DFT results

Calculations on Ta2NbW2C5 (R-3m) (at 2.5 GPa) with PBEsol yield an average DOS within approximately ±0.2 eV of the Fermi level of 0.320 states/eV per atom.
Calculations on 4H-SZn with HSE06 yield a calculated minimum direct energy gap of 3.519 eV. In experiments on SZn (P63mc), the band gap is 3.85 eV (4H).
With MACE-MPA-0 (machine-learned potential), we obtain for pyrochlore O7Pb2Ta2 an atomic volume of 14.3 Å³/atom.
With SCAN, we obtain for Cl6CuK3Na (R-3m) (remark: doubtful: the average over energy may be far from the value at the Fermi level itself, and can even change the other way) a near-E_F spin polarization of -98.09 %.
With AM05, we obtain for GeSb2Te4 (I-4m2) an enthalpy of formation of -0.01 eV per atom. When GeSb2Te4 (phase not stated) is measured, the formation enthalpy is -92 kJ/mol.
Calculations on N2TaV (Imm2) (uniaxial strain ∥ [010]: -3%) with PBE (remark: doubtful) yield an average DOS within approximately ±0.2 eV of the Fermi level of 0.119 states/eV per atom.
Calculations on BCRu2 (R-3m) with LDA yield an atomic volume of 9.7 Å³/atom.
With HSE06, we obtain for MgPb2S2Se (Imm2) a calculated minimum direct energy gap of 1.732 eV.
Calculations on WTaTe4 (P-6m2) with LDA (remark: doubtful: it includes the strain energy of another functional's geometry) yield an enthalpy of formation of -0.16 eV per atom.
Calculations on bismuthinite (Bi2S3) (+2.4% (001) biaxial strain) with r²SCAN+D3(BJ) yield a first-shell S bond distance (max.) of 3.057 Å and a (001) out-of-plane strain of -1.524 %.
With r²SCAN+rVV10, we obtain for orthorhombic PtSi (Pnma) an enthalpy of formation of -0.70 eV per atom. Experimentally, it has a formation enthalpy of -120 kJ/mol (298.15 K).
Calculations on FeNi4Pd2Pt (P4mm) with EAM (force field) yield an elastic modulus C44 of 93.70 GPa, a Hill-averaged Poisson ratio of 0.352, a longitudinal sound velocity v_l (polycrystalline) of 4.609 km s⁻¹, a polycrystalline shear wave velocity of 2.200 km s⁻¹ and a Debye temperature from elastic constants of 318.8 K.
With PBE+U, we obtain for Ba3FeO7V (I4mm) a lattice constant a of 3.983 Å and a lattice parameter c of 22.19 Å.
Calculations on KZnP (P63/mmc) (+2% biaxial strain in the (0001) plane, other dimensions held) with PBE yield a min. optical phonon freq. at Γ (imag. as negative) of 53.97 1/cm.
Calculations on Ga2SiTe (P3m1) with HSE06 yield a calculated minimum direct energy gap of 0.222 eV.
Calculations on B6N5P (Cm) with GFN1-xTB (tight binding) yield an atomic volume of 10.6 Å³/atom.
Calculations on wurtzite AsIn with PBE yield an elastic modulus C44 of 20.69 GPa, a Hill-averaged Poisson ratio of 0.285, an empirical Vickers hardness estimate of 3.753 GPa, a longitudinal sound velocity v_l (polycrystalline) of 3.927 km s⁻¹, a polycrystalline shear wave velocity of 2.154 km s⁻¹ and a Debye temperature from elastic constants of 231.6 K. Experiment gives AsIn (F-43m) a Poisson's ratio of 0.282 (isotropic average of measured elastic constants), a longitudinal speed of sound of 4.35 km/s, a transverse speed of sound of 2.35 km/s and a Debye temperature of 249 K (bulk value). Experiment gives AsIn (sphalerite, F-43m) a Vickers hardness of 3.3 GPa.
Calculations on CMn3Sn (Pm-3m) (in the Mn3GeC lattice) with PBE yield a magnetization M of 0.57 Bohr magnetons per atom. In the lab, unstrained CMn3Sn (perovskite, Pm-3m) shows a saturation moment per atom of 0.42 μB (ferromagnetic, per Mn atom).
With PET-OMat-S (machine-learned potential), we obtain for Fe3Mn (P-6m2) an enthalpy of formation of 0.04 eV per atom.
With PBEsol, we obtain for TaNb4N5 (C2/m) (at 5 GPa) an atomic volume of 10.4 Å³/atom.
Calculations on AsGa3InN3 (P3m1) with MS2 yield an average DOS within approximately ±0.2 eV of the Fermi level of 0.116 states/eV per atom.
Calculations on Co2Cu (I4/mcm) (at p = 6 GPa) with PBE yield a lattice constant a of 5.535 Å, a lattice parameter c of 4.507 Å, a mass density of 8.728 g/cm³, a mean distance to the closest neighbouring atom of 2.231 Å, a shortest bond length from Co to its first coordination sphere of 2.219 Å and a first-shell Co bond distance (max.) of 2.412 Å.
With PBEsol, we obtain for Co5Fe6Mn (Pmmm) an average DOS within approximately ±0.4 eV of the Fermi level of 0.912 states/eV per atom, a near-E_F spin polarization of -29.14 % and a highest spin moment of any atom of 2.717 Bohr magnetons.
Calculations on In3Ga2AlN6 (P3m1) with PBE+D3(BJ) (remark: doubtful: the gap is so narrow that the bands may be inverted) yield a directional harmonic mean hole mass ⟨1/m_h*⟩⁻¹ of 0.254 m₀.